triclinic C₁₀H₄Br₄N₂ (P1̄) / r2SCAN+rVV10 / theoretical volume deformation potential of the minimum direct band gap: 1.69 eV / inverse volume compressibility: 9.6 GPa
CsCu3TiSe4 (P21/m) / r2SCAN+rVV10 / theoretical volume deformation potential of the minimum direct band gap: 0.93 eV / inverse volume compressibility: 25.8 GPa
rhombohedral LaAsO₃ (R3m) / DFT-r2SCAN / theoretical volume deformation potential of the minimum direct band gap: -1.04 eV / inverse volume compressibility: 27.0 GPa
orthorhombic InWO₄ (Cmmm) / r2SCAN+U / theoretical volume deformation potential of the minimum direct band gap: -1.16 eV / log-log slope of magnetic moment versus volume: 0.17 / inverse volume compressibility: 209 GPa
orthorhombic NaCuThS₃ (Cmcm) / DFT-r2SCAN / theoretical volume deformation potential of the minimum direct band gap: 0.56 eV / inverse volume compressibility: 34.0 GPa
MgHgSe2 (C2/m) / r2SCAN+rVV10 / theoretical volume deformation potential of the minimum direct band gap: 0.18 eV / inverse volume compressibility: 24.5 GPa
monoclinic NaBa₂ReN₄ (P2₁/m) / DFT-r2SCAN / theoretical volume deformation potential of the minimum direct band gap: 1.03 eV / inverse volume compressibility: 52.8 GPa
monoclinic MgSb₂Se₄ (C2/m) / r2SCAN+rVV10 / theoretical volume deformation potential of the minimum direct band gap: 4.81 eV / inverse volume compressibility: 13.2 GPa
tetragonal LuAlO₃ (I4/mcm) / DFT-r2SCAN / theoretical volume deformation potential of the minimum direct band gap: 0.92 eV / inverse volume compressibility: 219 GPa
LaC6N9 (Cmcm) / DFT-r2SCAN / theoretical volume deformation potential of the minimum direct band gap: -0.68 eV / inverse volume compressibility: 20.8 GPa
monoclinic PdSnS₄ (P2/m) / r2SCAN+rVV10 / theoretical volume deformation potential of the minimum direct band gap: 2.90 eV / inverse volume compressibility: 27.6 GPa
La3BiSn4O14 (R-3m) / DFT-r2SCAN / theoretical volume deformation potential of the minimum direct band gap: -9.14 eV / inverse volume compressibility: 173 GPa
triclinic C₈H₂₀S₂Si₂ (P1̄) / r2SCAN+rVV10 / theoretical volume deformation potential of the minimum direct band gap: 0.12 eV / inverse volume compressibility: 8.8 GPa
HfO2 (Pbcn) / DFT-r2SCAN / theoretical volume deformation potential of the minimum direct band gap: -3.88 eV / inverse volume compressibility: 185 GPa; vs measured: HfO2 (PbCl2 type, Pnma): bulk modulus = 340 GPa
orthorhombic perovskite CaMnO₃ / r2SCAN+U / theoretical volume deformation potential of the minimum direct band gap: -4.25 eV / log-log slope of magnetic moment versus volume: 0.54 / inverse volume compressibility: 194 GPa; vs measured: bulk modulus = 173.4 GPa (orthorhombic perovskite, powder, synchrotron XRD in diamond anvil cell)
orthorhombic perovskite SrHfO₃ (Pnma) / DFT-r2SCAN / theoretical volume deformation potential of the minimum direct band gap: -1.51 eV / inverse volume compressibility: 167 GPa
TlTiO(PO4) (Pna21) / DFT-r2SCAN / theoretical volume deformation potential of the minimum direct band gap: 3.94 eV / inverse volume compressibility: 89.7 GPa
CrGeTe3 (R-3) / r2SCAN+rVV10 / theoretical volume deformation potential of the minimum direct band gap: 0.55 eV / log-log slope of magnetic moment versus volume: 0.26 / inverse volume compressibility: 24.6 GPa; vs measured: bulk modulus = 48 GPa (298 K, Birch-Murnaghan fit with pressure derivative 4, high-pressure XRD)
triclinic Sr₅Ti₅O₁₃ (P1̄) / r2SCAN+U / theoretical volume deformation potential of the minimum direct band gap: -0.98 eV / log-log slope of magnetic moment versus volume: 0.18 / inverse volume compressibility: 131 GPa
monoclinic K₃BAs₂ (C2/c) / r2SCAN+rVV10 / theoretical volume deformation potential of the minimum direct band gap: 0.19 eV / inverse volume compressibility: 19.7 GPa
triclinic MgMn₄Si₈O₂₂ (P1) / r2SCAN+U / theoretical volume deformation potential of the minimum direct band gap: 1.66 eV / log-log slope of magnetic moment versus volume: 0.10 / inverse volume compressibility: 71.5 GPa
C8H7NO3S (P21/m) / r2SCAN+rVV10 / theoretical volume deformation potential of the minimum direct band gap: 0.85 eV / inverse volume compressibility: 10.5 GPa
monoclinic Sr₂SnO₂Se₂ (C2/m) / DFT-r2SCAN / theoretical volume deformation potential of the minimum direct band gap: -2.12 eV / inverse volume compressibility: 56.3 GPa
sarcopside-type Ni₃(PO₄)₂ / r2SCAN+U / theoretical volume deformation potential of the minimum direct band gap: -1.92 eV / log-log slope of magnetic moment versus volume: 0.04 / inverse volume compressibility: 109 GPa
monoclinic BeAs₂ (C2/c) / DFT-r2SCAN / theoretical volume deformation potential of the minimum direct band gap: -0.29 eV / inverse volume compressibility: 76.8 GPa
monoclinic Ba₂Cu₂O₃ (C2/m) / DFT-r2SCAN / theoretical volume deformation potential of the minimum direct band gap: -3.04 eV / inverse volume compressibility: 48.6 GPa
triclinic RbPrHP₃O₁₀ (P1̄) / DFT-r2SCAN (remark: 4f levels left out) / theoretical volume deformation potential of the minimum direct band gap: -3.57 eV / inverse volume compressibility: 33.8 GPa
Sr2CaSnSe4 (P2/m) / r2SCAN+rVV10 / theoretical volume deformation potential of the minimum direct band gap: 0.53 eV / inverse volume compressibility: 50.3 GPa
rhombohedral InSiSe (R3̄m) / r2SCAN+rVV10 / theoretical volume deformation potential of the minimum direct band gap: 0.25 eV / inverse volume compressibility: 33.9 GPa
cubic Ce₃Au₃Bi₄ (I4̄3d) / r2SCAN+rVV10 / theoretical volume deformation potential of the minimum direct band gap: 0.36 eV / log-log slope of magnetic moment versus volume: 0.21 / inverse volume compressibility: 74.3 GPa
monoclinic ZnBeSe₂ (Cm) / DFT-r2SCAN / theoretical volume deformation potential of the minimum direct band gap: -5.06 eV / inverse volume compressibility: 71.8 GPa
orthorhombic AuCrSnS₃ (Cmcm) / DFT-r2SCAN / theoretical volume deformation potential of the minimum direct band gap: 0.06 eV / log-log slope of magnetic moment versus volume: 0.40 / inverse volume compressibility: 60.5 GPa